MnPb$_8$O in P$\bar{3}$m1, trigonal by a learned potential, which relaxed it where DFT didn't → volume of the structure optimised with an ML potential alone 26.48 Å3/atom, MLIP formation energy of the MLIP-relaxed structure -0.359 eV/atom, MLIP hull distance at the MLIP-optimized geometry 49 meV per atom
LiLa$_3$MnSb$_4$ in I2$_1$2$_1$2$_1$, orthorhombic by r2SCAN → largest atomic magnetic moment 4.07 Bohr magnetons, magnetic polarization J 0.00 T, energetic preference for ferromagnetism over the lowest-lying alternative ordering -11 meV per magnetic atom
Ba$_3$HgGa$_2$Al$_3$ in P$\bar{6}$2m, hexagonal by r2SCAN → theoretical density 5.02 g/cm³, energy relative to the most stable decomposition products 38 meV per atom, E$_{coh}$ per atom 2.98 eV/atom, density of states at the Fermi level 0.39 per eV per atom
NiCrF$_6$ in R$\bar{3}$, rhombohedral by r2SCAN+U fit to orders, mean field → Curie temperature T$_C$ in the mean-field approximation (energy-mapping method) 55 K
LiRhPdAs in P4/nmm by r2SCAN → enthalpy of formation -0.51 eV/atom
Sr$_2$SeS in I4$_1$/amd, tetragonal by r2SCAN+rVV10 → calculated E$_{gap}$ 2.70 eV
WMoSe2S2 in P-6m2 by G0W0@r2SCAN → smallest direct quasiparticle gap from G0W0 on top of r2SCAN 1.45 eV, E$_g$,dir − E$_g$ (G0W0 on r2SCAN) 0.19 eV; vs experiment: WMoSe2S2 (alloy, P63/mmc): optical gap = 1.74 eV (nanostructure, UV-Vis absorbance)
NaCu5S3 in P6322 by r2SCAN+rVV10 → net magnetic moment μ 0.00 μB per atom